First-principles data

PBEsol run on Sc4Ga3N7 (space group Immm) (remark: doubtful: two programs disagree under PBEsol) finished: lowest optical phonon at the zone centre (negative if imaginary) = 21.20 cm⁻¹
PBEsol run on YAlO3 (space group Imma), -3% uniaxial strain along [100], other dimensions held finished: lowest optical phonon at the zone centre (negative if imaginary) = 106.8 cm⁻¹, mean electronic relative permittivity = 4.269, long-wavelength refractive index (mean over directions) = 2.066 [measured: unstrained YAlO3 (orthorhombic distorted perovskite (Pbnm), Pnma): electronic permittivity 3.625 (single crystal, along b, 300 K, spectroscopic ellipsometry); unstrained YAlO3 (orthorhombic, Pnma): refractive index 1.938 (single crystal, at 589 nm, birefringent)]
r²SCAN run on VPd2Au (space group P4/mmm), -1.5% uniaxial strain along [100] finished: lowest optical phonon at the zone centre (negative if imaginary) = 67.83 cm⁻¹
PBEsol run on SiGe3O8 (space group C2/m) finished: lowest optical phonon at the zone centre (negative if imaginary) = 166.4 cm⁻¹, mean lattice thermal conductivity at 300 K = 32.05 W/(m K), mean lattice thermal conductivity at 300 K with a single isotope of each element = 33.43 W/(m K)
r²SCAN run on CdPbAs2 (space group P-4m2) (remark: metallic, and in good metals electrons carry most of the heat; the lattice part leaves out scattering by electrons, so may be too high) finished: lowest optical phonon at the zone centre (negative if imaginary) = 37.14 cm⁻¹, mean lattice thermal conductivity at 300 K = 9.924 W/(m K), lattice thermal conductivity across the c axis at 300 K = 10.26 W/(m K), lattice thermal conductivity along the c axis at 300 K = 9.246 W/(m K), mean lattice thermal conductivity at 300 K with a single isotope of each element = 10.07 W/(m K)
PET-MAD-S 1.6 (machine-learned potential) run on Nb4AuGaC2 (space group P-6m2) finished: lowest optical phonon at the zone centre (negative if imaginary) = 65.52 cm⁻¹
HSE06 run on MoAs2 (space group P-6m2), in the unit cell of CrAs2 finished: lowest optical phonon at the zone centre (negative if imaginary) = 198.5 cm⁻¹
PET-OMat-S (machine-learned potential) run on Ag2Pd3Zn (space group P4/mmm) finished: lowest optical phonon at the zone centre (negative if imaginary) = 74.66 cm⁻¹